1. AgAlO2 (P63/mmc), Cu substituting for Ag, 1 in 8: evGW0@PBEsol calculated maximum bandgap in the neighbourhood of the Fermi energy 2.574 eV, calculated ε(lowest unoccupied) − ε(highest occupied) 2.574 eV; vs experiment: undoped AgAlO2 (β, cristobalite type): band gap 2.95 eV
2. Ti2ZrCaO7 (C2): HSEsol calculated maximum bandgap in the neighbourhood of the Fermi energy 5.473 eV, calculated ε(lowest unoccupied) − ε(highest occupied) 5.473 eV
3. zinc blende cadmium telluride, substitutional Ta impurity at the Cd site (Ta_Cd), 1 of 16 replaced: r2SCAN+D3(BJ)-ATM (remark: doubtful: the moment doesn't fit the electron count, so bands are partly filled on this k-mesh) calculated maximum bandgap in the neighbourhood of the Fermi energy 0.832 eV, calculated ε(lowest unoccupied) − ε(highest occupied) 0.000 eV; vs experiment: undoped CdTe (F-43m): band gap 1.56 eV (bulk)
4. Ga2MnS3Te (P1), neutral Ga on the Te site (Ga_Te), 35 atoms/cell: HSE06 calculated maximum bandgap in the neighbourhood of the Fermi energy 1.494 eV, calculated ε(lowest unoccupied) − ε(highest occupied) 1.494 eV, net μ_spin per cell 24 μ_B, largest local magnetic moment (spin contribution) 4.466 μ_B
5. Ti2ZrGeO8 (C222), neutral O vacancy (V_O) (next to 2 Ti and 1 Zr), 72 atoms/cell: HSE06 calculated maximum bandgap in the neighbourhood of the Fermi energy 3.224 eV, calculated ε(lowest unoccupied) − ε(highest occupied) 0.954 eV
6. MgCrP2O7 (C2), neutral O vacancy (site 3 of 4), 33-atom cell: DD-r2SCANH calculated maximum bandgap in the neighbourhood of the Fermi energy 6.195 eV, calculated ε(lowest unoccupied) − ε(highest occupied) 6.195 eV, net μ_spin per cell 12 μ_B, largest local magnetic moment (spin contribution) 3.419 μ_B
7. AgYS2 (P3m1): HSE06 calculated maximum bandgap in the neighbourhood of the Fermi energy 3.137 eV, calculated ε(lowest unoccupied) − ε(highest occupied) 3.137 eV
8. orthorhombic barium digermanide, substitutional La impurity at the Ba site (La_Ba) (9-fold site), 1 of 16 replaced: HSE06 calculated maximum bandgap in the neighbourhood of the Fermi energy 0.763 eV, calculated ε(lowest unoccupied) − ε(highest occupied) 0.000 eV; vs experiment: undoped BaGe2 (orthorhombic, Pnma): band gap 1.0 eV
9. FeNa2Se2 (Ibam), neutral Se vacancy (V_Se), 30 atoms/cell: TASK (remark: not the ground state; doubtful: the cells may differ in a second way, such as a distortion that only some of them made, so their differences needn't come from the stated change) calculated maximum bandgap in the neighbourhood of the Fermi energy 0.673 eV, calculated ε(lowest unoccupied) − ε(highest occupied) 0.673 eV
10. Ga4P2AsSb (P2221), substitutional Sn impurity at the As site (Sn_As), 1 of 4 replaced: DD-r2SCANH (remark: doubtful) calculated maximum bandgap in the neighbourhood of the Fermi energy 0.564 eV, net μ_spin per cell 0.000 μ_B, largest local magnetic moment (spin contribution) 0.000 μ_B
11. Tl2MgSiTe4 (I-42m): DD-PBE0 calculated maximum bandgap in the neighbourhood of the Fermi energy 0.846 eV, calculated ε(lowest unoccupied) − ε(highest occupied) 0.846 eV
12. beta-magnesium molybdate, substitutional Ge impurity at the O site (Ge_O) (site 2 of 5), 1 of 32 replaced: PBEsol (remark: doubtful) calculated maximum bandgap in the neighbourhood of the Fermi energy 1.208 eV; vs experiment: undoped MgMoO4 (C2/m): band gap 4.97 eV (single crystal, optical absorption edge)
13. CZTS (Cu2ZnSnS4) (Pmn21): SOGGA calculated maximum bandgap in the neighbourhood of the Fermi energy 0.514 eV, calculated ε(lowest unoccupied) − ε(highest occupied) 0.082 eV
14. orthorhombic cadmium diphosphide, substitutional Au impurity at the Cd site (Au_Cd), 1 of 8 replaced: r2SCAN+D4 calculated maximum bandgap in the neighbourhood of the Fermi energy 1.475 eV, calculated ε(lowest unoccupied) − ε(highest occupied) 0.000 eV; vs experiment: undoped CdP2 (phase not stated): band gap 2.02 eV
15. HfNH (F-43m), substitutional As impurity at the N site (As_N), dopant: As, 7.69%: HSE06 calculated maximum bandgap in the neighbourhood of the Fermi energy 2.353 eV, calculated ε(lowest unoccupied) − ε(highest occupied) 2.353 eV
16. pyrite-type SiN2, substitutional Cd impurity at the Si site (Cd_Si), dopant: Cd, 6.25%: r2SCAN0 calculated maximum bandgap in the neighbourhood of the Fermi energy 4.946 eV, net μ_spin per cell 2 μ_B, largest local magnetic moment (spin contribution) 0.271 μ_B
17. VGa3O7 (R3m), substitutional Ti impurity at the Ga site (Ti_Ga), 1 of 9 replaced: PBEsol calculated maximum bandgap in the neighbourhood of the Fermi energy 2.899 eV, calculated ε(lowest unoccupied) − ε(highest occupied) 0.141 eV
18. TiSnO3 (P-1), substitutional Ga impurity at the Sn site (Ga_Sn), 1 of 6 replaced: r²SCAN calculated maximum bandgap in the neighbourhood of the Fermi energy 1.204 eV, calculated ε(lowest unoccupied) − ε(highest occupied) 1.204 eV; vs experiment: undoped TiSnO3 (R-3): band gap 1.82 eV (powder, diffuse reflectance)
19. CaMgRuH6 (F-43m), Sr substituting for Mg, 1 in 8: evGW0@PBEsol calculated maximum bandgap in the neighbourhood of the Fermi energy 3.991 eV, calculated ε(lowest unoccupied) − ε(highest occupied) 3.991 eV
20. YAcRb2Se4 (P2/m): MS2 calculated maximum bandgap in the neighbourhood of the Fermi energy 2.462 eV, calculated ε(lowest unoccupied) − ε(highest occupied) 2.462 eV
21. Al3Ga3P4As2 (P3m1), neutral Al vacancy (V_Al) (site 3 of 3), 48 atoms/cell: HSE06 (remark: doubtful: the moment doesn't fit the electron count, so bands are partly filled on this k-mesh) calculated maximum bandgap in the neighbourhood of the Fermi energy 0.914 eV, calculated ε(lowest unoccupied) − ε(highest occupied) 0.000 eV, net μ_spin per cell 1.5 μ_B, largest local magnetic moment (spin contribution) 0.316 μ_B
22. WO3 (Pbcn): SCAN+rVV10 calculated maximum bandgap in the neighbourhood of the Fermi energy 1.936 eV, calculated ε(lowest unoccupied) − ε(highest occupied) 1.936 eV; vs experiment: WO3 (monoclinic, P21/c): band gap 2.8 eV
23. Hg2CdMgSe4 (I-42m), substitutional Ag impurity at the Cd site (Ag_Cd), 1 of 4 replaced: HSE06 calculated maximum bandgap in the neighbourhood of the Fermi energy 0.989 eV, calculated ε(lowest unoccupied) − ε(highest occupied) 0.000 eV
24. Cr2CaSrO8 (I-4m2), neutral Cr vacancy (V_Cr) (site 2 of 2), 36 atoms/cell: DD-RSH-CAM calculated maximum bandgap in the neighbourhood of the Fermi energy 3.179 eV, calculated ε(lowest unoccupied) − ε(highest occupied) 3.179 eV, net μ_spin per cell 6 μ_B, largest local magnetic moment (spin contribution) 1.501 μ_B
25. Ga8Te3Se3S2 (Cm), neutral S vacancy (V_S) (site 1 of 2), 32 atoms/cell: CAM-B3LYP calculated maximum bandgap in the neighbourhood of the Fermi energy 3.509 eV, calculated ε(lowest unoccupied) − ε(highest occupied) 3.509 eV
26. CsAuNH3 (C2/c): HSE03 calculated maximum bandgap in the neighbourhood of the Fermi energy 0.995 eV, calculated ε(lowest unoccupied) − ε(highest occupied) 0.995 eV
27. Ga7P5As2 (Imm2): HSE06 calculated maximum bandgap in the neighbourhood of the Fermi energy 2.018 eV, calculated ε(lowest unoccupied) − ε(highest occupied) 2.018 eV
28. In2YKI6 (R3), neutral I vacancy (V_I) (4-fold site), 30 atoms/cell: HSE06 calculated maximum bandgap in the neighbourhood of the Fermi energy 1.915 eV, calculated ε(lowest unoccupied) − ε(highest occupied) 1.273 eV, net μ_spin per cell 1 μ_B, largest local magnetic moment (spin contribution) 0.301 μ_B
29. stannite Cu2CdSnSe4 (I-42m): HSE06 calculated maximum bandgap in the neighbourhood of the Fermi energy 0.696 eV, calculated ε(lowest unoccupied) − ε(highest occupied) 0.696 eV; vs experiment: band gap 0.89 eV
30. CuBS2 (I-42d): HSE06 calculated maximum bandgap in the neighbourhood of the Fermi energy 2.762 eV, calculated ε(lowest unoccupied) − ε(highest occupied) 2.762 eV; vs experiment: band gap 3.61 eV (powder, UV-Vis diffuse reflectance)
31. Pb2AlNaO6 (R3), neutral Al on the Pb site (Al_Pb) (site 2 of 2), 40 atoms/cell: LDA calculated maximum bandgap in the neighbourhood of the Fermi energy 0.366 eV, calculated ε(lowest unoccupied) − ε(highest occupied) 0.000 eV
32. Ti4Pb2O9F2 (C2/m), neutral Pb vacancy (V_Pb), 34 atoms/cell: HISS (remark: doubtful) calculated maximum bandgap in the neighbourhood of the Fermi energy 2.713 eV; vs experiment: undoped Ti4Pb2O9F2 (C2/m): optical gap 3.0 eV (at an unstated temperature, by diffuse reflectance spectroscopy)